1. trigonal InNaSe2 (P-3m1), -2% biaxial strain in the (0001) plane: r2SCAN volume 23.5 Å³/atom; vs experiment: unstrained InNaSe2 (R-3m): volume 23.79 Å³/atom (diffraction)
2. rhombohedral ordered In0.4Al0.6As (R3m): GW (G₀W₀@r2SCAN) calculated smallest direct gap 1.665 eV
3. Ca2In3GaTe8 (Pm): HSE06 calculated band gap 1.40 eV
4. tetragonal GaMnV (I4mm): PET-OMat-S (machine-learned potential) lowest optical phonon at the zone centre (negative if imaginary) 182.0 cm⁻¹
5. tetragonal AlOsMn (P4/nmm), +2% uniaxial strain along [100]: PBEsol volume 12.5 Å³/atom
6. rhombohedral AgCaBaNaBr6 (R3): PBEsol shear modulus (Hill average) 5.99 GPa, Young's modulus (Hill average) 16.53 GPa, elastic constant C11 30.97 GPa, elastic constant C12 20.05 GPa, elastic constant C13 19.27 GPa, elastic constant C33 28.92 GPa
7. YSi2NbO8 (I-4m2): revTPSS (remark: doubtful: it includes the strain energy of another functional's geometry) formation energy -2.93 eV/atom
8. pyrochlore V2Lu2O7, -1.2% uniaxial strain along [110]: r2SCAN+D3(BJ) net magnetic moment 0.18 μB/atom; vs experiment: unstrained V2Lu2O7 (pyrochlore, Fd-3m): saturation moment per atom 0.169 μB (4.2 K)
9. monoclinic WHgO4 (C2/c): HSE06+BSE binding energy of the lowest direct exciton 0.565 eV, refractive index at 589 nm with excitons 2.325
10. orthorhombic PtTa2Ti (Ama2): HISS density of states within about 0.2 eV of the Fermi level 0.316 states/eV per atom
11. rhombohedral YCl (R-3m): rev-vdW-DF2 (remark: doubtful: a missing or small moment may come from starting with too little spin, or none) density of states within about 0.2 eV of the Fermi level 1.853 states/eV per atom, mean Fermi velocity 0.770 10⁵ m/s
12. 2H-NbS2 (P63/mmc), +2.25% shear strain between [1-100] and [0001]: GFN1-xTB (tight binding) (remark: doubtful: it relaxed to a cell whose proportions differ from the given one's by over 8%; without LO-TO splitting) highest zone-center phonon frequency 353 cm-1; vs experiment: unstrained NbS2 (3-layer polytype, R3m): highest zone-centre phonon 450 cm⁻¹ (Raman spectroscopy)
13. cubic CuIn7Au4 (P-43m): PET-OMAD-S (machine-learned potential) formation energy -0.16 eV/atom
14. orthorhombic ZnNa2KH5 (Immm), -0.5% biaxial strain in the (001) plane: r2SCAN+D3(BJ)-ATM static dielectric constant 12.5
15. orthorhombic SrPbO3 (Pnma): r2SCAN highest zone-centre vibration of the computed cell 598.5 cm⁻¹
16. orthorhombic Zn3MgNa2Rb2As4 (Fmm2), at 1.5 GPa: r2SCAN+D3(BJ) calculated band gap 0.85 eV
17. CaPdGa6 (P4/mmm): PBEsol calculated band gap 0.00 eV
18. monoclinic AlGa2ScN4 (P2/m): PBEsol elastic Debye temperature 756.5 K
19. monoclinic AlYN2 (P2/m), on the lattice of ScAlN2: PBEsol (remark: doubtful: the gap is so narrow that the bands may be crossed or inverted) calculated band gap 0.05 eV
20. CMn2 (P-3m1): r2SCAN net magnetic moment 1.70 μB/atom
21. monoclinic Au3PSSe3 (Cm): LDA formation energy 0.05 eV/atom
22. cubic V4WSc (F-43m): HSE06 lowest optical phonon at the zone centre (negative if imaginary) -127.3 cm⁻¹
23. monoclinic AlIn3PAs3 (Cm): vdW-DF volume 28.8 Å³/atom
24. monoclinic Ga2ZnGeN4 (Pm): LMBJ calculated smallest direct gap 1.949 eV; vs experiment: Ga2ZnGeN4 (alloy, P63mc): band gap 3.02 eV
25. trigonal Zn3HgMg2S6 (P3m1): PBEsol hole mass (harmonic mean over directions) 0.503 m_e, shear modulus (Hill average) 22.98 GPa, Young's modulus (Hill average) 61.83 GPa, elastic constant C11 102.7 GPa, elastic constant C12 49.40 GPa
26. tetragonal IrLaYSr2 (P4/mmm): AM05 volume 37.6 Å³/atom
27. trigonal Co2CdO3 (P3m1): PBEsol (remark: not the ground state) volume 12.4 Å³/atom
28. tetragonal Ga3CuSb2Se2 (P-4m2), on the lattice of CuGa3As2Se2: PET-OMat-S (machine-learned potential) (remark: without LO-TO splitting) highest zone-center phonon frequency 264 cm-1
29. tetragonal CuFe2MnN (P4/mmm): MACE-MPA-0 (machine-learned potential) elastic constant C44 68.68 GPa, Poisson's ratio (Hill average) 0.294, longitudinal speed of sound in a polycrystal 6.219 km/s, transverse speed of sound in a polycrystal 3.360 km/s, elastic Debye temperature 502.8 K
30. tetragonal SnCdSb2 (I-42d), +2.4% biaxial strain in the (100) plane: N12-SX calculated band gap 0.00 eV
31. wurtzite-stannite Cu2MgSiSe4, +4.5% shear strain between [010] and [100]: HSE06 calculated smallest direct gap 2.082 eV
32. L10 ZnPt (P4/mmm): PBEsol (remark: without LO-TO splitting) highest zone-center phonon frequency 206 cm-1